First-principles data

CuAu-I ordered InGaAs2 (P-4m2) by r²SCAN => unit-cell edge length a 4.155 angstrom, lattice constant c 5.918 angstrom, calculated density 5.436 g/cm³, average nearest-neighbor distance 2.518 angstrom, min. In–1NN distance 2.620 angstrom, distance from In to its farthest first-shell neighbor 2.620 angstrom
tetragonal BiCuOSe (P4/nmm), under 6 GPa pressure by GGA-PBEsol => unit-cell edge length a 3.850 angstrom, lattice constant c 8.588 angstrom, calculated density 9.587 g/cm³, average nearest-neighbor distance 2.375 angstrom, min. Se–1NN distance 2.450 angstrom, distance from Se to its farthest first-shell neighbor 2.450 angstrom; vs measured: BiCuOSe (P4/nmm) at ambient pressure: density = 8.9 g/cm³ (298 K, theoretical density from unit cell); BiCuOSe (tetragonal ZrCuSiAs type, P4/nmm) at ambient pressure: a = 3.927, c = 8.928 Å (ceramic, 300 K, powder XRD)
tetragonal CGe3Si2 (I-4m2), (001) in-plane biaxial strain of -0.5% by r²SCAN => unit-cell edge length a 3.678 angstrom, lattice constant c 15.87 angstrom, calculated density 4.425 g/cm³, average nearest-neighbor distance 2.233 angstrom, min. C–1NN distance 2.131 angstrom, distance from C to its farthest first-shell neighbor 2.131 angstrom
rhombohedral Ag2BiCl6Tl (R3), (0001) in-plane biaxial strain of +2% by r²SCAN => unit-cell edge length a 7.299 angstrom, lattice constant c 18.60 angstrom, calculated density 4.886 g/cm³, average nearest-neighbor distance 2.727 angstrom, min. Cl–1NN distance 2.660 angstrom, distance from Cl to its farthest first-shell neighbor 3.166 angstrom